Computed values

crystal  space group  case  observed  theory  volume per atom [Å³ per atom]
cubic molybdenum disilicide  Fm3̄m  -  MoSi2 (I4/mmm): volume 13.42 Å³/atom (diffraction)  DFT (LDA)  16.0
tetragonal In₃P₂As  I4̄m2  -  -  PET-OMat-S (machine-learned potential)  27.5
triclinic In₂Ga₂P₂SbAs  P1  -  -  DFT-r2SCAN  25.6
orthorhombic PdIn₄  Ccce  -  -  MACE-MPA-0 (machine-learned potential)  24.5
trigonal Pt₂Al₃  P3̄m1  -  -  DFT-PBEsol  15.9
hexagonal MoSSe  P6̄m2  -0.8% biaxial strain in the (0001) plane  -  PET-MAD-S 1.6+D3(BJ) (machine-learned potential)  18.9
TiV4Mo  F-43m  -0.8% uniaxial strain along [001]  -  CHGNet 0.3.0 (machine-learned potential)  14.4
PdCoO₂ delafossite  -  -  -  DFT-PBE  10.5
trigonal SnSi₅  P3m1  -  -  DFT-PBE  22.7
cubic ReFe₂Si  Fm3̄m  -  -  SevenNet-0 (machine-learned potential)  11.5
ZnIn2SiO6  P4/mmm  -  -  DFT-r2SCAN  10.2
Ru2Nb3N5  R-3m  -  -  DFT-PBE  10.4
monoclinic Mg₂CdZnSe₄  Pm  -  -  r2SCAN+D3(BJ)  25.6
Dy2GdTl5  Cmcm  -  -  PBE+U  27.5
niobium  -  -  volume 17.98 Å³/atom (diffraction)  DFT-PBE  18.2
monoclinic WMoS₄  C2/m  at 6 GPa  -  PET-OMAD-S+D3(BJ) (machine-learned potential)  15.4
tetragonal BST50  P4/mmm  +3% biaxial strain in the (001) plane  -  rigid-ion Morse (force field)  12.8
rhombohedral AlGaZnO₄  R3m  -  -  DFT-PBEsol  10.3
KLiTa2O6  R32  at 8 GPa  -  SevenNet-0 (machine-learned potential)  11.7
tetragonal CsMnP  P4/nmm  spins alternating (110) planes  CsMnP (P4/nmm): volume 26.67 Å³/atom (diffraction)  DFT-PBE  36.3
AlIn  P-6m2  -  -  PBE+D3  21.8
monoclinic Al₃NPSb  Cm  +0.5% uniaxial strain along [100]  -  DFT (LDA)  18.1
monoclinic Sn₃GeO₄  Cm  -  -  rev-vdW-DF2  17.2
Au2AgSn  P-6m2  -  -  PET-OMat-S (machine-learned potential)  22.5
cubic lithium fluoride  F4̄3m  -  LiF (Fm-3m): volume 8.17 Å³/atom (diffraction)  DFT-PBE  10.4
monoclinic Co₂NiSi₆  C2/m  C2/m order  -  GFN1-xTB (tight binding)  14.0
tetragonal CoRuGeSi  P4mm  -1% biaxial strain in the (110) plane  -  DFT-PBEsol  12.6
B2 PdAl  -  -  -  EAM (force field)  16.1
trigonal SnGeTi₂O₈  P3  at 3 GPa  -  MACE-MPA-0 (machine-learned potential)  19.9
rhombohedral CdAl₄  R3̄m  -  -  SevenNet-l3i5 (machine-learned potential)  18.4
orthorhombic Al₅P₄As  Imm2  -2% uniaxial strain along [100]  -  GFN1-xTB (tight binding)  21.2
rhombohedral LaY₄N₅  R3̄m  +2% biaxial strain in the (0001) plane  -  PET-MAD-S 1.6 (machine-learned potential)  15.9